Sc6InYN8 (R3m) / hybrid DFT (HSE06) / calculated direct gap Eg,dir: 2.094 eV
AlInN5Sc3 (I4mm) / hybrid DFT (HSE06) / calculated direct gap Eg,dir: 1.435 eV
MgS2Zn (Pmmn) / hybrid DFT (HSE06) / calculated direct gap Eg,dir: 2.443 eV
Be3Cd3S2Se4 (P3m1) / vdW-DF3-opt1 / calculated direct gap Eg,dir: 1.077 eV
GeN2Zn (R-3m), +2% equibiaxial strain in (10-10) / DFT-PBEsol / calculated direct gap Eg,dir: 1.049 eV [lab value: unstrained GeN2Zn (Pna21): band gap 3.4 eV (direct)]
As2BaO8Ti (C2/m) / mBJ / calculated direct gap Eg,dir: 3.782 eV
BrFTl2 (R-3m) / DFT (r2SCAN) / calculated direct gap Eg,dir: 2.431 eV
Al7P5Sb2 (R3m) / HSEsol / calculated direct gap Eg,dir: 1.358 eV
Al2GaInN4 (P-42m), +0.8% equibiaxial strain in (110) / MN15 / calculated direct gap Eg,dir: 4.693 eV
I3NaSn (Cmc21) / DFT (r2SCAN) / calculated direct gap Eg,dir: 2.462 eV
hexagonal Ga2S3 (P61), +2% equibiaxial strain in (11-20) / hybrid DFT (HSE06) / calculated direct gap Eg,dir: 2.849 eV [lab value: unstrained Ga2S3 (monoclinic, Cc): band gap 3.05 eV (single crystal, 300 K, thermoreflectance)]
K2HgGeSe4 (I-42m) / hybrid DFT (HSE06) / calculated direct gap Eg,dir: 2.605 eV
BiNaO6Ti2 (Imm2), lattice parameters set to NaBiHf2O6 values / hybrid DFT (HSE06) / calculated direct gap Eg,dir: 4.418 eV [lab value: unstrained BiNaO6Ti2 (alloy, R3c): band gap 3.26 eV (diffuse reflectance)]
Al2O7Si2 (C2/m) / DFT-PBEsol / calculated direct gap Eg,dir: 5.426 eV
CaO6SeSn (P312) / MVS / calculated direct gap Eg,dir: 3.644 eV
MgCd2Zn2Se5 (Imm2), on the lattice of MgCd2Zn2S5 / hybrid DFT (HSE06) / calculated direct gap Eg,dir: 2.604 eV
CdMgS3Zn (R3m) / hybrid DFT (HSE06) / calculated direct gap Eg,dir: 2.864 eV
Cs2La2SSe3 (P3m1) / WC / calculated direct gap Eg,dir: 2.377 eV
Ag2Br2Cl2Hg (C2), [001], [010] shear strain component = +2.25% / GW (G0W0@r²SCAN) / calculated direct gap Eg,dir: 2.954 eV
CSi (Pnnm) / DFT (LDA) / calculated direct gap Eg,dir: 1.695 eV [lab value: CSi (3C, F-43m): smallest direct gap 5.8 eV (X5v-X1c critical point transition, assigned with band calculation, reflectivity)]
As2BIn4PSb2 (Cm), (001)-plane biaxial strain: -2.4%, cell clamped out of plane / HSE12s+SOC / calculated direct gap Eg,dir: 0.553 eV / strain energy: 14.86 meV/atom / mean in-plane stress σ∥ (positive = tensile): -3.933 GPa
Br2Li4O (I4/mmm), +2.25% uniaxial strain parallel to [110] / DD-RSH-CAM / calculated direct gap Eg,dir: 7.770 eV
CaO6SrZr2 (Imm2), lattice parameters set to SrCaTi2O6 values / mTASK / calculated direct gap Eg,dir: 5.467 eV
AlN2Sc (R3m), +1% uniaxial strain parallel to [0001] / hybrid DFT (HSE06) / calculated direct gap Eg,dir: 4.447 eV